YbPdAg4 [F-43m], in the YbPdCu4 lattice | MACE-MPA-0 (machine-learned potential) (remark: without LO-TO splitting) | top zone-centre optical mode: 454 cm-1
IrNiSi [P42/mmc] | MACE-MPA-0 (machine-learned potential) (remark: without LO-TO splitting) | top zone-centre optical mode: 358 cm-1
Mg3Sc2Fe [P4/mmm] | AM05 (remark: without LO-TO splitting) | top zone-centre optical mode: 291 cm-1
SrMg2PAs [I4mm] | PBEsol (remark: without LO-TO splitting) | top zone-centre optical mode: 334 cm-1
ordered Ta0.5Nb0.5P [Pmm2], +1.5% biaxial strain in (010), no Poisson relaxation | PBEsol (remark: without LO-TO splitting) | top zone-centre optical mode: 388 cm-1
PbSi4C [Imm2], -3.6% uniaxial strain along [010], other dimensions held | r2SCAN (remark: doubtful: the k-mesh, or the interpolation on it, may be too coarse; without LO-TO splitting) | top zone-centre optical mode: 627 cm-1
ordered Si0.5Ge0.5 [Imm2], -0.8% (001) biaxial strain | GFN1-xTB (tight binding) (remark: without LO-TO splitting) | top zone-centre optical mode: 388 cm-1; vs observed: Si0.5Ge0.5 (diamond-type random alloy, Fd-3m): highest zone-centre phonon 490 cm⁻¹ (film, 300 K, Raman scattering)
CdHgS2 [P3m1], -1.2% biaxial strain in the (0001) plane | PBEsol (remark: without LO-TO splitting) | top zone-centre optical mode: 297 cm-1
Cu2CdGeTe4 [I-42m] | PBEsol (remark: without LO-TO splitting) | top zone-centre optical mode: 222 cm-1
Na2ThAs2 [P-3m1], +2.4% (11-20) biaxial strain | vdW-DF-cx (remark: without LO-TO splitting) | top zone-centre optical mode: 191 cm-1
GaAl2B2P5 [R3m] | PBEsol (remark: without LO-TO splitting) | top zone-centre optical mode: 750 cm-1
LaTiNiAs2 [I-4m2] | PET-OMat-S (machine-learned potential) (remark: without LO-TO splitting) | top zone-centre optical mode: 302 cm-1
AlMo7 [P4/mmm] | EAM (force field) (remark: without LO-TO splitting) | top zone-centre optical mode: 302 cm-1
Ca2AuPd [P4/mmm] | PBEsol (remark: without LO-TO splitting) | top zone-centre optical mode: 209 cm-1
ordered W0.5Mo0.5O3 [R3m] | N12 (remark: without LO-TO splitting) | top zone-centre optical mode: 1050 cm-1
MgHgTe2 [P-4m2] | PET-OMat-S+D3(BJ) (machine-learned potential) (remark: without LO-TO splitting) | top zone-centre optical mode: 253 cm-1
ordered InP0.75Sb0.25 [Pmm2], in the In4As3Sb lattice | r2SCAN (remark: without LO-TO splitting) | top zone-centre optical mode: 290 cm-1
Co4PtNi [P6/mmm], 3 GPa | EAM (force field) (remark: without LO-TO splitting) | top zone-centre optical mode: 323 cm-1
omega-Nb, under uniaxial strain of +3% in the [1-100] direction | PET-OMAD-S (machine-learned potential) (remark: without LO-TO splitting) | top zone-centre optical mode: 175 cm-1
MgTiPd2 [Fm-3m], in the MgHfPd2 lattice | HSE06 (remark: without LO-TO splitting) | top zone-centre optical mode: 251 cm-1
Sc4PAsBi2 [P2/m] | MACE-MPA-0 (machine-learned potential) (remark: without LO-TO splitting) | top zone-centre optical mode: 305 cm-1
BaNiLiGa [R3m] | HSE06 (remark: without LO-TO splitting) | top zone-centre optical mode: 394 cm-1
Ca2MgNAs [P4/mmm] | LDA (remark: without LO-TO splitting) | top zone-centre optical mode: 571 cm-1
ordered BeZnSe1.5Te0.5 [R3m] | PBEsol (remark: without LO-TO splitting) | top zone-centre optical mode: 541 cm-1
LiTiRhGe [F-43m] | PBEsol (remark: without LO-TO splitting) | top zone-centre optical mode: 440 cm-1
K3LuBrCl5 [P1] | HISS (remark: without LO-TO splitting) | top zone-centre optical mode: 267 cm-1
NaLa2RuO6 [C2/m] | SevenNet-l3i5 (machine-learned potential) (remark: not the ground state; without LO-TO splitting) | top zone-centre optical mode: 640 cm-1
KCd2InSe4 [I-42m], +3% (001) biaxial strain | r2SCAN (remark: without LO-TO splitting) | top zone-centre optical mode: 220 cm-1
BaPtAu4 [Cmmm], at 2 GPa | HISS (remark: without LO-TO splitting) | top zone-centre optical mode: 177 cm-1
LaZnSi [P4/nmm] | PET-OMAD-S (machine-learned potential) (remark: without LO-TO splitting) | top zone-centre optical mode: 265 cm-1
HfNbSi2O7 [C2], in the HfVSi2O7 lattice | CHGNet 0.3.0 (machine-learned potential) (remark: without LO-TO splitting) | top zone-centre optical mode: 1067 cm-1
HfSi2 [P6222] | PBEsol (remark: without LO-TO splitting) | top zone-centre optical mode: 354 cm-1